Calculated properties

Compound; Symmetry; Case; Method; Ionization potential [eV]; lab value
wurtzite LiBr; -; (10-10) surface plane, 3.6 Å thick; PBEsol; 7.2; -
monoclinic YNbO4 (yttrium niobium oxide); P21; (0 0 1) surface plane, 15.8 Å thick; PBEsol; 3.6; -
Ga2AlAs3; Imm2; (010) surface, 6.1 Å film; PBE+D3; 5.2; -
diamond cubic Sn; -; (0 0 1) surface plane, hydrogen-terminated film, 5.0 Å thick; revPBE; 5.3; -
alpha-PbF2; Pnma; (010) surface, 7.7 Å film; PBE; 6.3; -
orthorhombic TiGeO4; Cmmm; (0 1 0) surface plane, 9.6 Å thick; PBEsol; 7.5; -
beta-Sn3N4; P63/m; (0001) surface, 8.6 Å film; RPBE; 5.4; Sn3N4 (Fd-3m): ionisation energy = 5.9 eV (film)
trigonal LuF3 (lutetium fluoride); P-3m1; (11-20) surface plane, 3.9 Å thick; r2SCAN; 9.2; -
PtSe2 (platinum selenide); -; 2D slab; PBE; 5.7; -
BN; P-6m2; sheet, 3 layers; rev-vdW-DF2; 5.9; -
CdMgCl4; C2/m; sheet, 2 layers; PBE+D3(BJ); 7.9; -
PbSe; Cmcm; sheet, 3 layers; LDA; 4.7; -